* Ca4Rb2KCsAs4 (#107): DD-RSH-CAM computed band gap Eg 2.27 eV
* potassium tetrabromoplatinate(II) (#123): DFT-LDA computed band gap Eg 1.30 eV
* (010)-oriented Ni5ZrB2 surface (#71), t_film = 15.2 Å: HISS computed band gap Eg 0.00 eV
* InSnSb (P63mc), (11-20) surface, 4.2 Å film: HSE06 hybrid DFT computed band gap Eg 0.00 eV
* Ga2AlIr3Sr3Ba3 (#8): DFT (PBEsol) computed band gap Eg 0.00 eV
* tin(II) bromide (#164), isolated sheet, number of layers: 4: DFT-LDA computed band gap Eg 1.76 eV [expt.: bulk SnBr2 (Pnma): band gap = 3.4 eV (powder, 300 K, diffuse reflectance)]
* Ga2CrSb2 (#72): HSE06 hybrid DFT computed band gap Eg 0.00 eV
* AlAg (#12): r2SCAN+D3(BJ)+SOC computed band gap Eg 0.00 eV
* AlGa2NP2 (#119): HSE06 hybrid DFT computed band gap Eg 1.45 eV
* MgLaRhGe2 (I-4m2), (100) surface, 6.2 Å film: HSEsol computed band gap Eg 0.00 eV
* VPdAu (I4mm), (100) surface, 11.0 Å film: HSE06 hybrid DFT computed band gap Eg 0.00 eV
* Al2BP3 (Imm2), (100) surface, 9.0 Å film: DFT (PBEsol) computed band gap Eg 0.78 eV
* Ga2AlRu12 (#87): HSE06 hybrid DFT computed band gap Eg 0.00 eV
* In3GaAl4Sb8 (Pm): rSCAN computed band gap Eg 0.64 eV
* Hf3P (Cmcm): HSE06 hybrid DFT computed band gap Eg 0.00 eV
* Ba6Au2Al (Fmmm), (100) surface, 11.4 Å film: r2SCAN+SOC computed band gap Eg 0.00 eV